DFT results

When hexagonal close-packed Ru is calculated with DFT (PBE), the cell volume per atom is 13.8 Å3/atom. In experiments on it, the volume is 13.57 Å³/atom (diffraction).

When a sheet of TiMoSe3Te (on the lattice of WMoSe3Te) is calculated with WC (remark: doubtful), the work function is 5.44 eV.

When Sc2LuTiO6 (R32) is calculated with SCAN, the total magnetic moment per atom is 0.10 μB per atom.

We ran MACE-MPA-0 (machine-learned potential) on Cd3SSe2 (I-4m2) and found that its B0 is 42 GPa.

When ZnSiN2 (R3m) is calculated with PET-OMAD-S (machine-learned potential) (remark: without LO-TO splitting), the highest-frequency Γ mode without LO–TO splitting is 1008 cm⁻¹.

We ran MACE-MPA-0 (machine-learned potential) on Ge2N2O (Cmc2_1) and found that its cell volume per atom is 14.2 Å3/atom. In the lab, it shows a volume of 13.68 Å³/atom (diffraction).

We ran r2SCAN meta-GGA on TiSc3N4 (Pm-3m) and found that its minimum optical phonon frequency ω_min at the Γ point (imaginary modes negative) is 224.6 cm⁻¹.

We ran DFT (PBEsol) on Nb2TaK3O9 (P4mm) (sheared by +1.5% between the [110] and [001] axes) (remark: doubtful: the cells may differ in a second way, such as a distortion that only some of them made, so their differences needn't come from the stated change) and found that its mh* (harmonic average over directions) is 1.642 mₑ and its E_strained − E_unstrained is -0.274 meV atom⁻¹.

We ran DFT-LDA on Zn4PbMgS6 (R3m) and found that its cell volume per atom is 21.0 Å3/atom.

We ran DFT (PBE) on Cd3ZnS2Se2 (Pm) and found that its cell volume per atom is 26.3 Å3/atom.

We ran DFT (PBEsol) on Ni2FeMn (Pmmm) and found that its D(E) averaged from about 0.2 eV below to about 0.2 eV above EF is 0.898 states/eV per atom, its spin polarization P close to the Fermi level is -44.30 % and its maximum local spin moment is 3.284 Bohr magnetons.

We ran PET-OMat-S (machine-learned potential) on MoWTa (Fmm2) (+1.6% biaxial (001) strain at constant perpendicular cell length) and found that its E_strained − E_unstrained is 13.68 meV atom⁻¹ and its avg. in-plane stress (+ = tension) is 7.926 GPa.